Calculated properties

1. cesium potassium indium bromide CsK2InBr4 in I4/mmm: HSE06 theoretical smallest direct gap 3.466 eV, hole mass (harmonic mean over directions) 0.503 m_e
2. Y2Mo2O7 pyrochlore, (001) biaxial strain, ε = +1%: r2SCAN theoretical band gap 0.00 eV
3. Lu3C2 in P-3m1: r2SCAN volume 19.0 Å³/atom
4. Ge2TeS3 in C2: WC mean electron mass 0.82 m_e
5. α-AgSbS2 in C2/c, +1.2% biaxial strain in the (100) plane: PET-OMat-S (machine-learned potential) volume 24.9 Å³/atom; vs measured: unstrained AgSbS2 (C2/c): volume = 23.17 Å³/atom (diffraction)
6. B5PAs3Sb in R3m: MACE-MPA-0 (machine-learned potential) (remark: without LO-TO splitting) top optical phonon 577 cm-1
7. Li2TlAsS4 in I-42m, (100) biaxial strain, ε = +0.5%: PBEsol volume 21.8 Å³/atom
8. calcium copper silicide CaCu2Si2 in I4/mmm: r2SCAN density of states within about 0.2 eV of the Fermi level 0.288 states/eV per atom
9. tantalum palladium antimonide Ta2PdSb3 in P-4m2: PET-OMat-S (machine-learned potential) bulk modulus 125 GPa
10. TaIr3Al2 intermetallic in P6_3/mmc: PBEsol density of states within about 0.4 eV of the Fermi level 0.427 states/eV per atom, shear modulus (Hill average) 106.1 GPa, Young's modulus (Hill average) 278.5 GPa, elastic constant C11 415.5 GPa, elastic constant C12 196.9 GPa, elastic constant C13 161.8 GPa
11. magnesium vanadium zirconium oxide MgV2ZrO6 in R3, spin-restricted: PBEsol theoretical band gap 0.00 eV
12. Ag2HgSnSTe3 in Cm, (010) biaxial strain, ε = +1.6%: PET-OMat-S (machine-learned potential) volume 32.9 Å³/atom
13. GaSnBi intermetallic in I4mm: optB88-vdW (remark: doubtful: it includes the strain energy of another functional's geometry) energy of formation 0.14 eV/atom
14. Al4B3Sb7 in Imm2: PBEsol lowest optical phonon at the zone centre (negative if imaginary) 40.18 cm⁻¹
15. V9O17 in P-1, +0.75% biaxial strain in the (001) plane: r2SCAN spin polarisation near the Fermi level 99.83 %, mean in-plane stress, positive in tension 2.729 GPa
16. In3AlP4 in R-3m, at 6 GPa: PBEsol (remark: doubtful: the k-mesh, or the interpolation on it, may be too coarse) density of states within about 0.2 eV of the Fermi level 0.427 states/eV per atom